{"formula": "WMo3S7Te", "sg": "P3m1", "xc": "MACE-MPA-0+D3(BJ) (machine-learned potential)", "elastic constant C44 [GPa]": 9.60, "Poisson's ratio (Hill)": 0.254}
{"formula": "BaSrZrPbO₆", "sg": "#25", "xc": "r2SCAN", "enthalpy of formation [eV atom⁻¹]": -2.72}
{"formula": "high-temperature V₃O₅", "sg": "#15", "case": "-2% biaxial strain in the (001) plane", "xc": "PBEsol", "maximum distance from O to its first-shell neighbors [Å]": 2.082, "out-of-plane strain ε⊥ for the (001) orientation [%]": 1.898}
{"formula": "Ni", "sg": "Fm-3m", "xc": "EAM (force field)", "shear modulus (VRH average) [GPa]": 85.49, "VRH-averaged elastic modulus E [GPa]": 221.3, "elastic constant C11 [GPa]": 244.4, "elastic constant C12 [GPa]": 147.2, "elastic constant C44 [GPa]": 124.7, "lab value": "shear modulus 77 GPa, Young's modulus 210 GPa (fcc), C11 248.1 GPa (single crystal, 300 K), C12 147.3 GPa (cubic, single crystal, 298 K), C44 124.7 GPa (single crystal, 293 K, adiabatic)"}
{"formula": "TiWO₅", "sg": "#9", "xc": "PBE+U", "electron band mass [m_0]": 1.32}
{"formula": "Ag2Se", "sg": "Fm-3m", "xc": "PW91", "shear modulus (VRH average) [GPa]": 4.27, "VRH-averaged elastic modulus E [GPa]": 12.53, "elastic constant C11 [GPa]": 64.73, "elastic constant C12 [GPa]": 59.05, "elastic constant C44 [GPa]": 5.62, "Poisson's ratio (Hill)": 0.466}
{"formula": "scheelite-type HfGeO₄", "case": "at 20 GPa", "xc": "PBEsol", "computed VBM–CBM gap [eV]": 4.63}
{"formula": "GaP", "sg": "#194", "case": "at 1.5 GPa", "xc": "rev-vdW-DF2", "remark": "doubtful", "unit-cell edge length c [Å]": 6.968}
{"formula": "α-V₂O₅", "sg": "#59", "xc": "PBE+D3(BJ)", "remark": "doubtful", "unit-cell edge length c [Å]": 4.404, "lab value": "a = 11.493, b = 3.562, c = 4.369 Å (powder X-ray diffraction, on the paper's own axes)"}
{"formula": "YIn₃N₄", "sg": "#221", "xc": "r2SCAN", "B0 [GPa]": 175}
{"formula": "Hf4ZrN5", "sg": "I4/mmm", "case": "-2% biaxial strain in the (001) plane", "xc": "PET-MAD-S 1.6 (machine-learned potential)", "atomic volume [Å³ per atom]": 11.3}
{"formula": "GaAl₂", "sg": "#139", "case": "+1.6% uniaxial strain along [100]", "xc": "PBEsol", "remark": "doubtful: the k-mesh, or the interpolation on it, may be too coarse", "DOS near EF (about ±0.2 eV) [states/eV per atom]": 0.356, "mean magnitude of the group velocity on the Fermi surface [10⁵ m/s]": 13.22, "elastic strain energy [meV per atom]": 1.243, "applied uniaxial stress (σ > 0 for tension) [GPa]": 1.847}